DFT results

HSE06+D3(BJ) gives PtSe2Br6 (No. 2) a theoretical band gap E_g of 2.49 eV.
Stillinger-Weber (force field) predicts that CdZn4S2Te3 (No. 160) ((10-10) biaxial strain, ε = +1.6%) has a min. optical phonon freq. at Γ (imag. as negative) of 38.74 cm⁻¹.
HSE predicts that K4NiSb2S8 (No. 2) has a min. optical phonon freq. at Γ (imag. as negative) of 37.00 cm⁻¹.
AM05+SOC gives Cu2Ag (No. 227) (in the unit cell of Cu2In) a theoretical band gap E_g of 0.00 eV.
r2SCAN+D3(BJ) predicts that Ti2GeAsTe2 (No. 115) has a mass density of 6.501 g/cm³, an average nearest-neighbor distance ⟨d_NN⟩ of 2.712 angstrom, a lattice constant a of 3.644 angstrom, a unit-cell edge length c of 9.592 angstrom and a ⟨d⟩ from the Ge site to its 8 NNs of 2.628 angstrom.
r²SCAN predicts that MnZnP2O7 (No. 5) has a hole effective mass (harmonic mean over directions) of 1.751 m0, a Hill shear modulus of 49.63 GPa, an aggregate Young's modulus Y (VRH) of 132.5 GPa, a largest local magnetic moment (spin contribution) of 4.388 μ_B, a VRH Poisson's ratio of 0.335 and a polycrystalline longitudinal sound velocity of 7.059 km s⁻¹.
PET-OMat-S (machine-learned potential) gives ZrTe (No. 129) a volume of 26.2 Å³ per atom. As measured, ZrTe (P-6m2) has a volume of 23.68 Å³/atom (diffraction).
GGA-PBEsol gives Pb3CdS2Se2 (R3m) a B_0 of 61 GPa.
GGA-PBEsol gives Cd4S2SeTe (No. 121) (remark: without LO-TO splitting) a maximum zone-center phonon frequency (no LO-TO splitting) of 266 cm⁻¹.
PBEsol+D3(BJ) gives Mg4ZnO5 (No. 139) a theoretical band gap E_g of 2.85 eV.
PET-OMat-S (machine-learned potential) gives RuTi2 (No. 139) a highest phonon frequency at q = 0 for the cell used in the calculation of 333.6 cm⁻¹.
r2SCAN+SOC predicts that BaGa2Al4 (No. 65) has an E_form of -0.26 eV atom⁻¹.
GGA-PBEsol gives ZrNi6Si4 (No. 187) an electrical resistivity at 300 K of 43.4 micro-ohm cm.
SCAN+rVV10 predicts that Tl2H2I3Br (No. 42) (+1% biaxial strain in (001), no Poisson relaxation) has a theoretical band gap E_g of 2.09 eV.
r²SCAN predicts that Sc2In2AlN5 (No. 166) has a hole effective mass (harmonic mean over directions) of 0.653 m0.
r²SCAN gives Zn6HfO8 (No. 225) an ε(0) of 25.0.